PdSe (P63/mmc), (10-10) surface, 6.6 Å film / PBEsol / average distance from each atom to its closest neighbor: 2.556 Å / separation of the film's two opposite outermost atomic planes: 5.286 Å / minimum interatomic distance: 2.549 Å
ZrSnSe3Te (P3m1, #156), point defect Sb_Sn, site fraction 1/4 / SevenNet-l3i5 (machine-learned potential) (remark: doubtful: it includes the strain energy of another functional's geometry) / substitution energy E_sub: 0.55 eV
ScAu3 intermetallic (P63/mmc, #194), (0001) surface, 9.6-Å-thick slab / PET-OMat-S (machine-learned potential) / specific surface energy: 0.98 J/m^2
Ni2In3 intermetallic (P-3m1, #164), (0001) surface, 5.3-Å-thick slab / PBEsol / specific surface energy: 1.14 J/m^2
Ga2SeS (P-3m1) / optB88-vdW / theoretical minimum direct band gap: 1.066 eV
yttrium indium scandium nitride (YInSc4N6) (Cmmm, #65) / LDA / atomic volume: 11.7 Å3/atom
zirconium tantalum carbide (ZrTa4C5) (C2/m, #12), neutral point defect Vac_C (next to 5 Ta and 1 Zr), 30-atom host supercell / r2SCAN / density of states within about 0.4 eV of the Fermi energy: 0.296 states/eV per atom
B2 AlRh, point defect Mn_Al, site fraction 1/16 / MACE-MPA-0 (machine-learned potential) / substitution energy E_sub: 1.38 eV
Ta3S2O2 (Pm, #6) / PBEsol / density of states within about 0.4 eV of the Fermi energy: 0.341 states/eV per atom
Ti2NP (R-3m, #166), point defect Se_P, dopant: Se, 25% / PBE (remark: doubtful: the average over energy may be far from the value at the Fermi level itself, and can even change the other way) / density of states within about 0.4 eV of the Fermi energy: 0.463 states/eV per atom
indium gallium aluminum nitride (In2GaAl3N6) (Cm, #8), neutral point defect Vac_N (next to 3 Al and 1 In), 36-atom host supercell / r2SCAN (remark: doubtful) / total spin magnetic moment of the cell: 0.481 Bohr magnetons / maximum local spin moment: 0.015 Bohr magnetons
Sb2S3 (R-3m), under -0.5% of biaxial strain in the (0001) plane / HSE06@PBE / theoretical widest gap in the density of states around EF: 0.714 eV / theoretical energy gap between occupied and unoccupied states: 0.714 eV; vs experimental value: unstrained Sb2S3 (orthorhombic stibnite, Pnma): band gap = 1.7 eV (single crystal, optical absorption)
titanium niobium aluminum carbide (TiNbAlC) (P-3m1, #164) / PET-OMat-S (machine-learned potential) / E_f: -0.64 eV per atom
SnGeSiN4 (Cc) / PBEsol (remark: doubtful) / hole eff. mass (directional harmonic avg.): 1.403 mₑ
rh-indium(III) oxide / HSE06@PBE / theoretical E_gap: 2.65 eV; vs experimental value: optical gap = 3.7 eV (corundum (α))
ordered AlP0.75As0.25 (R3m, #160) / SevenNet-l3i5 (machine-learned potential) / E_f: -0.61 eV per atom